Simulation summary

r2SCAN meta-GGA run on LaB6 [Pm-3m] finished: cell volume per atom = 10.2 A^3/atom [lab value: volume 10.26 Å³/atom (diffraction)]
GGA-PBEsol run on palmierite-type barium orthovanadate finished: cell volume per atom = 15.5 A^3/atom [lab value: volume 15.88 Å³/atom (diffraction)]
SG4 run on Bi₂OSeSr₅ [P4/mmm, tetragonal] finished: cell volume per atom = 31.4 A^3/atom
r2SCAN meta-GGA run on CaCu₄In [F4̄3m, cubic], at 2 GPa finished: cell volume per atom = 15.2 A^3/atom
GGA-PBEsol run on AsNb₉O₂₅ [P4/n, tetragonal] finished: cell volume per atom = 13.5 A^3/atom
r2SCAN meta-GGA run on calcium molybdenum oxide (CaMoO₄) [P4/nbm, tetragonal] finished: cell volume per atom = 12.9 A^3/atom [lab value: CaMoO4 (I41/a): volume 12.99 Å³/atom (298 K, diffraction)]
EAM (force field) run on CoNiPd [Imm2, orthorhombic] finished: cell volume per atom = 12.5 A^3/atom
PET-OMat-S (machine-learned potential) run on lanthanum cobaltate (LaCoO₃) [Imma, orthorhombic], at 6 GPa finished: cell volume per atom = 11.0 A^3/atom [lab value: LaCoO3 (Pm-3m) at ambient pressure: volume 11.15 Å³/atom (diffraction)]
r2SCAN meta-GGA run on Zr3InN2 [P63/mmc], at 4 GPa finished: cell volume per atom = 15.3 A^3/atom
GGA-PBEsol run on ordered Sc₄SiNSe₁.₅S₀.₅ [C2/m, monoclinic] finished: cell volume per atom = 17.2 A^3/atom
rVV10 run on C₂Cl₃N [P2₁/c, monoclinic], at 1.5 GPa finished: cell volume per atom = 18.2 A^3/atom
MACE-MPA-0 (machine-learned potential) run on Zr2FeRh [Cmmm] finished: cell volume per atom = 17.0 A^3/atom
GFN1-xTB (tight binding) run on Ge4Si3C [R3m], +1.5% biaxial strain in the (11-20) plane finished: cell volume per atom = 20.9 A^3/atom
PET-OMat-S (machine-learned potential) run on Sn₃Ti₂ [Fdd2, orthorhombic] finished: cell volume per atom = 21.8 A^3/atom
r2SCAN meta-GGA run on CuGaS2 [F-43m] finished: cell volume per atom = 18.8 A^3/atom [lab value: CuGaS2 (I-42d): volume 18.72 Å³/atom (diffraction)]
MACE-MPA-0 (machine-learned potential) run on MgO₃V [Cmcm, orthorhombic], +2.4% (100) biaxial strain finished: cell volume per atom = 15.2 A^3/atom [lab value: unstrained MgO3V (Cmmm): volume 13.88 Å³/atom (diffraction)]
GGA-PBEsol run on TaNb2Mo3 [I4/mmm], I4/mmm order with 67% unlike pairs finished: cell volume per atom = 16.3 A^3/atom
r2SCAN meta-GGA run on AsB₇N₃P₃ [Imm2, orthorhombic], uniaxially strained by +2.4% along [001] finished: cell volume per atom = 9.4 A^3/atom
SevenNet-l3i5 (machine-learned potential) run on AlErH₆ [R3̄m, rhombohedral] finished: cell volume per atom = 8.4 A^3/atom
GGA-PBEsol run on La4FeCuCo2Ge8 [Cm] finished: cell volume per atom = 18.9 A^3/atom
PET-MAD-S 1.6 (machine-learned potential) run on Na2BaBe2F8 [R-3m] finished: cell volume per atom = 12.2 A^3/atom
GGA-PBEsol run on Co₉CuTiW [R3m, rhombohedral] finished: cell volume per atom = 11.1 A^3/atom
r2SCAN+SOC run on Ni2AuIn2 [P3m1], at 8 GPa finished: cell volume per atom = 15.9 A^3/atom
GGA-PBEsol run on RbS₂Yb [P6₃/mmc, hexagonal] finished: cell volume per atom = 25.4 A^3/atom [lab value: RbS2Yb (R-3m): volume 26.11 Å³/atom (293 K, diffraction)]
r2SCAN meta-GGA run on TiV3Co4Ge4 [Pm] finished: cell volume per atom = 12.8 A^3/atom
GGA-PBEsol run on Ag₂CoSiTe₄ [I4̄2m, tetragonal] finished: cell volume per atom = 27.4 A^3/atom
GGA-PBEsol run on HfN₂SiZr₄ [P6̄m2, hexagonal], +2.4% (0001) biaxial strain finished: cell volume per atom = 16.7 A^3/atom
LAK run on RbKTiCl6 [I-4] finished: cell volume per atom = 26.3 A^3/atom
r2SCAN meta-GGA run on ordered K₀.₅Na₀.₅AlGe [P4mm, tetragonal], at 2 GPa finished: cell volume per atom = 22.4 A^3/atom
GGA-PBEsol run on Rh₈Ru [I4/mmm, tetragonal], -2% (001) biaxial strain finished: cell volume per atom = 13.2 A^3/atom
SevenNet-l3i5 (machine-learned potential) run on BaTa2As2O11 [R-3m] finished: cell volume per atom = 16.2 A^3/atom
PET-OMat-S (machine-learned potential) run on AgS₂Tm [R3̄m, rhombohedral] finished: cell volume per atom = 21.1 A^3/atom